Simulation summary

Crystal  Space group  System  measured  Method  Result
tetragonal Pb2BiTaO6  P4/mmm, no. 123  on the lattice of Ba2BiTaO6  -  DFT-PBE  density of states within about 0.2 eV of the Fermi energy 0.149 states/eV per atom
monoclinic Sc3Al2N5  C2/m, no. 12  +1.5% biaxial strain in the (100) plane  -  DFT (r2SCAN)  m_h* (harmonic average over directions) 0.434 m_0; strain energy per atom 6.615 meV atom⁻¹; average in-plane stress (tensile positive) 7.019 GPa
orthorhombic PbZrS3  Pnma, no. 62  -3.6% biaxial strain in the (010) plane  PbZrS3 (Pnma): a = 9.013, b = 3.766, c = 13.924 Å (diffraction, on the paper's own axes)  DFT-PBE  a-axis lattice constant 8.992 Å; length of lattice vector b 3.868 Å; unit cell dimension c 13.57 Å; calculated density 5.554 g/cm³; mean nearest-neighbour (NN) spacing 2.584 Å; minimum distance from S to its nearest neighbors 2.495 Å
WTi3Si4  Pmm2  -4.5% uniaxial strain along [001], other dimensions held  -  optB88-vdW  density of states within about 0.2 eV of the Fermi energy 0.474 states/eV per atom